Calculated properties

| Compound | Symmetry | Case | Functional | Remark | Result | lab value |
|---|---|---|---|---|---|---|
| Ba2FeO6Ru | P-3m1, #164 | - | r2SCAN | - | largest atomic spin magnetic moment 4.040 μ_B | - |
| Heusler Cu2InLa | - | -4.5% strain along the [111] axis, no transverse cell relaxation | WC | - | lowest ω_opt(Γ) (< 0 if imaginary) 108.0 1/cm | - |
| FeAl | Pm-3m | - | LDA | - | ΘD (elastic) 651.1 K | - |
| AlLa6Sb | P4/mmm, #123 | - | PET-OMat-S (machine-learned potential) | - | Voigt–Reuss–Hill shear modulus 21.66 GPa; Young's modulus (Voigt–Reuss–Hill average) 55.31 GPa; elastic stiffness constant C11 58.54 GPa; elastic stiffness constant C12 30.11 GPa; elastic stiffness constant C13 32.69 GPa; elastic stiffness constant C33 64.10 GPa | - |
| Pt3Sb2Zn3 | Pmm2, #25 | external pressure of 4 GPa | PBEsol | - | density of electronic states g(E) within roughly 0.2 eV on either side of the Fermi level 0.389 states/eV per atom | - |
| IrNiRu2 | P2/m, #10 | external pressure of 5 GPa | PBEsol | - | density of electronic states g(E) within roughly 0.2 eV on either side of the Fermi level 1.189 states/eV per atom; avg. Fermi velocity vF 3.952 10⁵ m/s | - |
| ordered TiS1.5Se0.5 | P3m1, #156 | - | r2SCAN+rVV10 | - | density of electronic states g(E) within roughly 0.2 eV on either side of the Fermi level 0.139 states/eV per atom | - |
| Ge2Ni3PtSi2 | Pm, #6 | under uniaxial strain of -4.5% in the [001] direction | PBE | - | lattice parameter a 5.390 Å; b lattice parameter 3.571 Å; c-axis lattice parameter 5.655 Å; ρ 8.734 g cm⁻³; ⟨dNN⟩ 2.350 Å; minimum first-shell distance around Ni 2.319 Å | - |
| ordered Sn0.25Ge0.75O2 | P2, #3 | under uniaxial strain of +2% in the [001] direction | r2SCAN | - | calculated energy gap 2.16 eV | - |
| ScYN2 | R-3m | - | r2SCAN | - | calculated energy gap 0.41 eV | - |
| In2Si2O7 | C2/m | at 12 GPa | PBEsol | - | maximum distance from Si to its first-shell neighbors 1.626 Å; volume strain εV -6.619 % | - |
| ordered In0.2Ga0.4Al0.4N | R3m, #160 | under uniaxial strain of +3% in the [1-100] direction | mBJ | - | orientationally averaged effective hole mass (harmonic average) 0.828 m_e | - |
| Pt2Sn2Y | I4/mmm, #139 | - | PET-OMat-S (machine-learned potential) | - | lowest ω_opt(Γ) (< 0 if imaginary) -50.63 1/cm | - |
| Sc4AlN5 | R-3m | - | PBE | doubtful: the gap is so narrow that the bands may be inverted | orientationally averaged effective hole mass (harmonic average) 0.401 m_e | - |
| Fe2MnNi2 | P4/mmm, #123 | under uniaxial strain of -0.75% in the [001] direction | MEAM (force field) | - | atomic volume 11.6 Å³/atom | - |
| orthorhombic tridymite (silicon dioxide) | C222_1, #20 | +4.5% strain along the [010] axis, no transverse cell relaxation | revPBE | - | electron effective mass 0.57 m_e | SiO2 (amorphous): electron mass 0.5 m_e (film, tunnelling effective mass, thermally grown thin oxide, Fowler-Nordheim tunnelling) |
| rhombohedral perovskite lanthanum gallium oxide | - | - | MACE-MPA-0 (machine-learned potential) | - | atomic volume 12.1 Å³/atom | volume 11.91 Å³/atom (diffraction) |
| Co3Mn2Ni3 | Pmm2, #25 | strained +6.75% in shear between [100] and [001] | PBEsol | - | ⟨dNN⟩ 2.381 Å; minimum first-shell distance around Ni 2.390 Å; maximum distance from Ni to its first-shell neighbors 2.534 Å | - |
| AlBGa2N4 | Pmm2, #25 | - | r2SCAN+D3(BJ) | - | lattice parameter a 3.016 Å; b lattice parameter 6.029 Å; c-axis lattice parameter 5.287 Å; ρ 4.028 g cm⁻³; ⟨dNN⟩ 1.686 Å | - |
| ordered Sc0.8In0.2N | R-3m, #166 | under biaxial strain of +2% in the (0001) plane, other dimensions fixed | LDA | - | calculated energy gap 0.39 eV | - |
| B1 aluminium nitride | - | +2% biaxial strain parallel to (111) | HSE06@PBE | - | calculated lowest direct band-gap energy E_dir 6.328 eV | AlN (F-43m): smallest direct gap 5.93 eV (film, spectroscopic ellipsometry) |
| Ba2HfO6Ru | P4/mmm, #123 | +1.6% biaxial strain parallel to (001) | PBEsol | not the ground state | net magnetization 0.19 μB per atom | - |
| HfNbO8Ti2 | Cmmm, #65 | - | HSE03 | - | net magnetization 0.08 μB per atom | - |
| GaInPSb | R3m | +0.8% uniaxial strain along [0001] | LAK | - | strain energy 0.607 meV atom⁻¹; stress along the uniaxial loading direction (positive for tension) 0.831 GPa | - |